Calculated properties

C<sub>7</sub>H<sub>11</sub>NO<sub>5</sub> in P-1, +1% uniaxial strain along [010]
functional: r²SCAN+D3(BJ)
d<sub>max</sub> from C to its first coordination shell: 1.400 Å
mean transverse strain ε<sub>trans</sub>: -0.260 %

Mg<sub>4</sub>Pt<sub>2</sub>GaPb in P-6m2
functional: r2SCAN
remark: doubtful: two programs disagree under PBEsol
193 nm refractive index: 1.359

Ag2CdZn3Ga2S8 in P1, +3% uniaxial strain along [010]
functional: r2SCAN
volume per atom: 21.4 Å³/atom

ordered Hf<sub>0.5</sub>Zr<sub>1.5</sub>MoSi<sub>2</sub> in Amm2
functional: r2SCAN
calculated bandgap: 0.00 eV

CoNi<sub>4</sub>Si<sub>10</sub> in C2/m, -3% uniaxial strain along [001]
functional: LDA
N(E) within ~0.4 eV of E<sub>F</sub>: 0.236 states/eV per atom

Cs<sub>2</sub>Rb<sub>2</sub>HgSb<sub>2</sub> in R-3m
functional: PBEsol
ΔH<sub>f</sub>: -0.45 eV atom⁻¹

Sc3InN4 in Pm-3m, +1% biaxial strain in the (001) plane
functional: PBEsol
lowest optical-branch frequency at the BZ center (negative for an imaginary mode): 154.2 1/cm

ordered MgHf<sub>0.5</sub>Zr<sub>0.5</sub>Sb<sub>2</sub> in P2/m
functional: PBEsol
ΔH<sub>f</sub>: -0.38 eV atom⁻¹

ordered In<sub>0.5</sub>Al<sub>2.5</sub>PBi<sub>2</sub> in Cm
functional: PET-MAD-S 1.6 (machine-learned potential)
bulk modulus B<sub>0</sub>: 51 GPa

CrPt3 in I4/mmm, spins parallel
functional: AM05
volume per atom: 14.2 Å³/atom
experiment: CrPt3 (Pm-3m): volume 14.52 Å³/atom (diffraction)

Hg2Zn3S5 in R3m
functional: r2SCAN
ΔH<sub>f</sub>: -0.63 eV atom⁻¹

Ti<sub>2</sub>CN in C2/m, +3% uniaxial strain along [100]
functional: r2SCAN
volume per atom: 10.0 Å³/atom

Ti2MnFe in Pm-3m
functional: PBEsol
bulk modulus B<sub>0</sub>: 199 GPa

CsNaPo in P4/nmm
functional: mBEEF
volume per atom: 44.1 Å³/atom

MnZrO<sub>3</sub> in R3c
functional: LDA
calculated direct band gap: 1.623 eV

CaBi<sub>2</sub>TiO<sub>6</sub> in R3, at 4 GPa
functional: PBEsol
remark: doubtful
hole conductivity effective mass (directional harmonic mean): 1.850 m0

RuPt<sub>4</sub>NiSi<sub>4</sub> in Amm2, +0.5% uniaxial strain along [100]
functional: r2SCAN
N(E) within ~0.2 eV of E<sub>F</sub>: 0.461 states/eV per atom
energy relative to the unstrained structure: 0.256 meV per atom
uniaxial stress σ (positive in tension): 1.070 GPa

Zn3InAlSe6 in R3, +3% biaxial strain in the (0001) plane
functional: MVS
average electron effective mass: 0.20 m0

PS2 in C2/m
functional: PET-OMAD-S+D3(BJ) (machine-learned potential)
volume per atom: 18.8 Å³/atom

V<sub>5</sub>Ru<sub>4</sub>Ni in P4/mmm
functional: PBEsol
N(E) within ~0.2 eV of E<sub>F</sub>: 1.383 states/eV per atom

ordered Hf<sub>0.5</sub>Ti<sub>0.5</sub>O<sub>2</sub> in P4/nmm, on the lattice of HfZrO4
functional: r2SCAN
average electron effective mass: 1.62 m0

ordered CrS<sub>1.5</sub>Se<sub>0.5</sub> in P3m1, +0.5% biaxial strain in the (0001) plane
functional: r²SCAN+D3(BJ)
(0001) out-of-plane strain: -0.379 %

RbK₄AuAs₂ in R3̄m
functional: HSE06
average electron effective mass: 0.22 m0

CaPb2 in R-3m
functional: PBEsol
bulk modulus B<sub>0</sub>: 33 GPa